Calculated properties

InGaPAs (space group R3m), +1% biaxial strain in the (0001) plane by PBEsol → unit cell dimension a 4.110 Å, c 20.02 Å, ρ 4.941 g/cm³, mean nearest-neighbour distance 2.476 Å, shortest In nearest-neighbour distance 2.545 Å, largest In–ligand distance in the first coordination shell 2.575 Å
trigonal GaIn$_{2}$Sc$_{3}$N$_{6}$ (space group P3m1) by PBEsol → unit cell dimension a 3.186 Å, c 15.50 Å, ρ 6.318 g/cm³, mean nearest-neighbour distance 2.234 Å
tetragonal HfO$_{2}$ (space group P4$_{2}$/nmc), -1% [001] uniaxial strain by PBEsol → unit cell dimension a 3.569 Å, c 5.093 Å, ρ 10.78 g/cm³, mean nearest-neighbour distance 2.071 Å, shortest Hf nearest-neighbour distance 2.071 Å, largest Hf–ligand distance in the first coordination shell 2.328 Å [observed: unstrained HfO2 (phase not stated): density = 10.108 g/cm³ (X-ray diffraction)]
epsilon-TiH$_{2}$ by r2SCAN → unit cell dimension a 3.200 Å, c 4.174 Å, ρ 3.877 g/cm³, mean nearest-neighbour distance 1.910 Å, shortest Ti nearest-neighbour distance 1.910 Å, largest Ti–ligand distance in the first coordination shell 1.910 Å [observed: a = 4.44 Å (ε, face-centred tetragonal, face-centred tetragonal cell, cathodically formed hydride layer), density = 3.9 g/cm³ (tetragonal)]
orthorhombic Pd$_{2}$CoTi$_{3}$Ge$_{3}$ (space group Amm2), -0.5% [100] uniaxial strain by PBE → unit cell dimension a 3.713 Å, unit-cell edge length b 11.48 Å, c 6.400 Å, ρ 7.709 g/cm³, mean nearest-neighbour distance 2.496 Å, shortest Pd nearest-neighbour distance 2.503 Å
tetragonal Mo$_{3}$P (space group I$\bar{4}$2m), (001) plane strained biaxially by -0.5% by PBE → unit cell dimension a 9.784 Å, c 4.865 Å, ρ 9.093 g/cm³, mean nearest-neighbour distance 2.466 Å, shortest Mo nearest-neighbour distance 2.433 Å, largest Mo–ligand distance in the first coordination shell 3.181 Å [observed: unstrained Mo3P (tetragonal alpha-V3S type, I-42m): a = 9.791, c = 4.826 Å (300 K, powder XRD); unstrained Mo3P (α-V3S type, I-42m): density = 9.07 g/cm³ (298 K)]
Al2NP (space group R-3m) by PBEsol → unit cell dimension a 3.142 Å, c 16.59 Å, ρ 3.474 g/cm³, mean nearest-neighbour distance 2.220 Å, shortest N nearest-neighbour distance 2.151 Å, largest N–ligand distance in the first coordination shell 2.151 Å
Eu2Co12Ni3Cd2 (space group R-3m) by PBE+U → unit cell dimension a 8.597 Å, c 12.34 Å
Ta3N5 (space group Imm2), +3% biaxial strain in the (001) plane by r2SCAN → unit cell dimension a 3.531 Å, unit-cell edge length b 10.95 Å, c 5.000 Å, ρ 10.53 g/cm³, mean nearest-neighbour distance 2.025 Å, shortest N nearest-neighbour distance 1.995 Å [observed: unstrained Ta3N5 (Ti3O5 type, C2/m): density = 10.04 g/cm³ (calculated from lattice constants, electron diffraction)]
cubic HfPbO$_{3}$ by PBE → unit cell dimension a 4.155 Å, ρ 10.04 g/cm³, mean nearest-neighbour distance 2.249 Å
orthorhombic Tl$_{9}$Ru$_{3}$Gd$_{2}$ (space group Cmcm) by PBE+U → unit cell dimension a 14.67 Å, unit-cell edge length b 8.478 Å, c 10.63 Å
CuAlSiO4 (space group I212121), at 3 GPa by r2SCAN → unit cell dimension a 6.637 Å, unit-cell edge length b 6.682 Å, c 6.702 Å, ρ 4.081 g/cm³, mean nearest-neighbour distance 1.702 Å
tetragonal Al$_{2}$Mo (space group I4$_{1}$/amd), pressurized to 4 GPa by PBE → unit cell dimension a 3.864 Å, c 23.85 Å, ρ 5.593 g/cm³, mean nearest-neighbour distance 2.623 Å, shortest Al nearest-neighbour distance 2.619 Å, largest Al–ligand distance in the first coordination shell 2.860 Å
NaLiSb2F12 (space group R-3m), +1.6% biaxial strain in the (10-10) plane by PBE → unit cell dimension a 5.704 Å, c 29.43 Å, ρ 2.965 g/cm³, mean nearest-neighbour distance 1.951 Å, largest Na–ligand distance in the first coordination shell 2.323 Å, strain along the (10$\bar{1}$0) plane normal -1.665 %
monoclinic Ga$_{3}$In$_{2}$P$_{2}$As$_{3}$ (space group Cm) by PBEsol → unit cell dimension a 13.44 Å, unit-cell edge length b 4.057 Å, c 9.950 Å, ρ 5.096 g/cm³, mean nearest-neighbour distance 2.433 Å, conventional unit cell angle β 119.4 degrees
tetragonal TiZrBa$_{2}$O$_{6}$ (space group P4/mmm), pressurized to 4 GPa by PBEsol → unit cell dimension a 5.708 Å, c 4.071 Å, ρ 6.381 g/cm³, mean nearest-neighbour distance 2.158 Å, shortest Ba nearest-neighbour distance 2.854 Å, largest Ba–ligand distance in the first coordination shell 2.867 Å